| crystal | symmetry | system | theory | remark | result | lab value |
|---|---|---|---|---|---|---|
| tetragonal ordered Si0.5Ge0.5O2 | I-4, No. 82 | 1/1 SL | r2SCAN | - | average lattice thermal conductivity at room temperature 14.01 W m-1 K-1; lattice thermal conductivity κ⊥ (normal to c) at room temperature 15.59 W m-1 K-1; κph ∥ c at room temperature 10.85 W m-1 K-1; average κL at room temperature (isotopically pure) 14.15 W m-1 K-1 | - |
| orthorhombic scandium aluminum nitride ScAl2N3 | Immm, No. 71 | - | PET-OMat-S (machine-learned potential) | - | average lattice thermal conductivity at room temperature 11.57 W m-1 K-1; average κL at room temperature (isotopically pure) 11.57 W m-1 K-1 | - |
| rhombohedral AISe | R3m, No. 160 | - | PBEsol | doubtful | average lattice thermal conductivity at room temperature 0.885 W m-1 K-1; lattice thermal conductivity κ⊥ (normal to c) at room temperature 1.029 W m-1 K-1; κph ∥ c at room temperature 0.597 W m-1 K-1; average κL at room temperature (isotopically pure) 0.887 W m-1 K-1 | AgInSe2 (I-42d): thermal conductivity = 3 W/(m K) (298 K); AgInSe2 (chalcopyrite, I-42d): thermal conductivity = 3 W/(m K) (300 K) |
| rhombohedral indium(II) selenide | - | ε_biax = -1% in the (0001) plane | PET-OMat-S+D3(BJ) (machine-learned potential) | - | average lattice thermal conductivity at room temperature 6.940 W m-1 K-1; lattice thermal conductivity κ⊥ (normal to c) at room temperature 9.706 W m-1 K-1; κph ∥ c at room temperature 1.410 W m-1 K-1; average κL at room temperature (isotopically pure) 7.069 W m-1 K-1 | unstrained InSe (R3m): thermal conductivity = 8.5 W/(m K) (in the basal plane, 295 K, beam-offset time-domain thermoreflectance); unstrained InSe (γ, R3m): thermal conductivity = 8.5 W/(m K) (in the basal plane), thermal conductivity = 0.76 W/(m K) (along c) |